Simulation summary

We ran DFT (r2SCAN) on CuFeF7 (P-1, #2) and found that its ρ is 3.91 g/cm³, its energy relative to competing phases is 46 meV per atom and its cohesive energy per atom is 3.54 eV/atom. We ran DFT (r2SCAN) on Ba2FeO4 (C2/m, #12) and found that its site magnetic moment (max.) is 2.84 Bohr magnetons, its μ0M is 0.00 T and its FM stabilisation energy against the most favourable competing order is -3 meV per magnetic atom. Experiment gives Cu0.5Fe2.5O4 (alloy, Fd-3m) a saturation moment per atom of 0.7 μB (saturation magnetization at 10 K). We ran r2SCAN+U on CuFe5O8 (F-43m, #216) and found that its site magnetic moment (max.) is 3.92 Bohr magnetons, its μ0M is 1.17 T and its FM stabilisation energy against the most favourable competing order is -100 meV per magnetic atom. When CoNiB2 (I4_1md, #109) is calculated with DFT (PBE), the ρ is 7.27 g/cm³, the cohesive energy per atom is 5.88 eV/atom and the density of states at the Fermi energy is 0.31 per eV per atom. Experiment gives LiMnAs (P4/nmm) a density of 4.02 g/cm³ (LiMnP type, measured density). We ran r2SCAN+rVV10 on LiMnAs (P4/nmm, #129) and found that its ρ is 4.43 g/cm³ and its cohesive energy per atom is 3.41 eV/atom. We ran r2SCAN fit to orders, mean field on PdF2 (Pa-3) (transition: Néel) and found that its molecular-field Néel point (fit to ordered spin states) is 165 K. We ran r2SCAN+rVV10 on BaPb(CO3)2 (Pm, #6) and found that its magnetic moment per atom is 0.0 Bohr magnetons per atom. We ran r2SCAN+rVV10 on TlMo3S3 (P6_3/m, #176) and found that its average volume per atom is 21 A^3/atom. When In2ClF (P2_1/m, #11) is calculated with r2SCAN+rVV10, the average volume per atom is 24 A^3/atom. We ran DFT (r2SCAN) on Zr2TcFe3 (P6_3/mmc, #194) and found that its ΔHf is -0.2 eV/atom. When CuNi4O8 (C2/m, #12) is calculated with r2SCAN+U, the ρ is 5.24 g/cm³ and the density of states at the Fermi energy is 0.116 per eV per atom. When YNi3Cu2 (P6/mmm, #191) is calculated with DFT (r2SCAN), the shear modulus is 67.5 GPa and the elastic modulus (E) is 176 GPa. We ran DFT (r2SCAN) on LaCoBeSi2 (I-4m2, #119) and found that its ρ is 5.41 g/cm³, its cohesive energy per atom is 4.89 eV/atom and its density of states at the Fermi energy is 0.37 per eV per atom. We ran hybrid DFT (HSE06) on RbLi4GaO4 (C222_1, #20) and found that its calculated minimum direct band gap is 5.50 eV. When RbTlS (P6_3/mmc, #194) is calculated with r2SCAN+rVV10, the calculated band-gap energy is 1.9 eV. We ran r2SCAN+U on Cs3CoO3(O3) (C2/m, #12) and found that its site magnetic moment (max.) is 2.84 Bohr magnetons, its μ0M is 0.00 T and its FM stabilisation energy against the most favourable competing order is -175 meV per magnetic atom.